First-principles data

LaCu₃S₃ [R3̄] by PBEsol (remark: doubtful) → directionally averaged hole effective mass (harmonic mean) 0.507 m_e
ScPbPBr₂ [P6̄m2] by HSE06 → theoretical direct band gap 1.709 eV
TiSiO₄ [Cmmm] by HSE06 → theoretical direct band gap 2.535 eV
Bi₂Te₃, two-dimensional (2D) nanosheet, biaxially strained in plane by +1.5% by r2SCAN → valence band maximum below the vacuum level 5.72 eV
TiO2(B) [C2/m], at 6 GPa by PBE → volume 11.8 A^3/atom [experimental value: TiO2 (P42/mnm) at ambient pressure: volume = 10.41 Å³/atom (diffraction)]
MnFeNi6 [P4/mmm], +1.5% biaxial strain in the (100) plane by LDA → electronic DOS in a window of about ±0.2 eV centered on the Fermi energy 0.847 states/eV per atom, spin polarization near EF -24.64 %, largest atomic spin magnetic moment 3.017 μB
Sn₂Pb₃Si₃ [Pm], -2.4% (001) biaxial strain, out-of-plane dimension fixed by PBE (remark: doubtful) → E(ε) − E(0) 9.502 meV atom⁻¹
BaSrTiPbO₆ [Pmm2], +2.4% (001) biaxial strain, out-of-plane dimension fixed by PBE (remark: doubtful) → directionally averaged hole effective mass (harmonic mean) 1.440 m_e